Simulation summary

| Crystal | Symmetry | Functional | Heat of formation [eV/atom] | experimental value |
|---|---|---|---|---|
| OsTa3 | I4/mmm | PBE | -0.27 | - |
| Co2MgY2 | P4/mbm | r²SCAN | -0.05 | - |
| SnPbTe2 | Pmc2_1 | r²SCAN+rVV10 | -0.36 | - |
| BaLi2Ge2 | I4/mmm | r²SCAN | -0.51 | - |
| CoLiN | P2_1/c | r²SCAN+rVV10 | -0.28 | - |
| Ni2MnVSb2 | I-42d | r²SCAN+rVV10 | -0.32 | - |
| Pd5Ba | P6/mmm | r²SCAN | -0.36 | - |
| Ir2Rh2Mn3 | I4/mmm | PBE | -0.22 | - |
| zinc-blende ZnSe | F-43m | r²SCANh | -0.91 | formation enthalpy -163.2 kJ/mol (zincblende, 300 K) |
| CuAl2PN4 | I-42m | r²SCAN | -1.00 | - |
| (C4H7N)2(Br2) | P-1 | r²SCAN+D4 | -0.08 | - |
| CaKSiB7 | Pmc2_1 | r²SCAN | -0.23 | - |
| VSn2LiO6 | R-3 | r²SCAN+U | -2.07 | - |
| FeO | I-4m2 | r²SCAN+U | -1.36 | FeO (Fm-3m): formation enthalpy -272 kJ/mol (powder, tabulated thermochemical value) |
| AlYSi | I4_1md | r²SCAN | -0.67 | - |
| TiFeGeO5 | Cc | r²SCAN+U | -2.31 | - |